Simulation summary

## monoclinic Li2Ba2ThS5 (lithium barium thorium sulfide) (space group C2/m)
DFT-HSE06 results
calculated smallest valence-to-conduction band separation at the same k-point: 2.93 eV

## trigonal TaAl3Sr3Si2O14 (space group P321)
r²SCANh results
calculated smallest valence-to-conduction band separation at the same k-point: 6.28 eV
theoretical density: 4.57 g/cm3
energy above the lowest-energy combination of other phases: -12 meV per atom

## orthorhombic ordered Hg0.25Zn0.75Se (space group Pmn2_1)
DFT-HSE06 results
calculated smallest valence-to-conduction band separation at the same k-point: 1.70 eV

## rhombohedral Ga4HgAs4Se (space group R3m)
HSE06+D3 results
calculated smallest valence-to-conduction band separation at the same k-point: 1.14 eV
calculated E_gap with SO coupling: 1.02 eV
theoretical density: 6.18 g/cm3
energy above the lowest-energy combination of other phases: 16 meV per atom

## orthorhombic ZnGeN2
DFT-HSE06 results
calculated smallest valence-to-conduction band separation at the same k-point: 3.28 eV
theoretical density: 6.06 g/cm3
energy above the lowest-energy combination of other phases: -200 meV per atom
measured: band gap 3.2 eV (powder, diffuse reflectance at room temperature)

## Cu2HgSiSeS3 (space group Pmn21)
r²SCANh results
calculated smallest valence-to-conduction band separation at the same k-point: 1.32 eV
calculated E_gap with SO coupling: 1.32 eV
theoretical density: 5.52 g/cm3
energy above the lowest-energy combination of other phases: 24 meV per atom

## rhombohedral Sc2SnTe4 (scandium tin telluride) (space group R-3m)
vdW-DF3-opt2 results
calculated smallest valence-to-conduction band separation at the same k-point: 0.67 eV

## GeSiO4 (space group P3121)
DFT-HSE06 results
calculated smallest valence-to-conduction band separation at the same k-point: 6.61 eV
calculated E_gap with SO coupling: 6.51 eV

## trigonal SrMg2As2 (strontium magnesium arsenide) (space group P-3m1)
DFT-HSE06 results
calculated smallest valence-to-conduction band separation at the same k-point: 2.32 eV
calculated E_gap with SO coupling: 1.85 eV

## tetragonal MgHgZn2S4 (magnesium mercury zinc sulfide) (space group I-42m)
r²SCANh results
calculated smallest valence-to-conduction band separation at the same k-point: 2.69 eV
calculated E_gap with SO coupling: 2.67 eV
theoretical density: 4.62 g/cm3
energy above the lowest-energy combination of other phases: 29 meV per atom

## trigonal Mg2CdO3 (magnesium cadmium oxide) (space group P-3m1)
DFT-PBEsol results
calculated smallest valence-to-conduction band separation at the same k-point: 2.20 eV

## wurtzite ZnTe (space group P6_3mc)
DFT-HSE06 results
calculated smallest valence-to-conduction band separation at the same k-point: 2.26 eV
measured: ZnTe (P63mc): band gap 2.3 eV (nanostructure, micro-photoluminescence of single nanowires at room temperature)

## tetragonal LiCuIn2Te4 (lithium copper indium telluride) (space group I-4)
DFT-HSE06 results
calculated smallest valence-to-conduction band separation at the same k-point: 1.58 eV

## monoclinic Sb2S3 (space group P2_1/c)
DFT-HSE06 results
calculated smallest valence-to-conduction band separation at the same k-point: 2.28 eV
measured: Sb2S3 (Pnma): smallest direct gap 1.72 eV (single crystal, optical absorption)

## tetragonal ordered Cd0.75Zn0.25S (space group I-42m)
DFT-HSE06 results
calculated smallest valence-to-conduction band separation at the same k-point: 2.36 eV

## Nd2HgO4 (space group C2/m)
DFT-HSE06 results
remark: 4f levels left out
calculated smallest valence-to-conduction band separation at the same k-point: 3.86 eV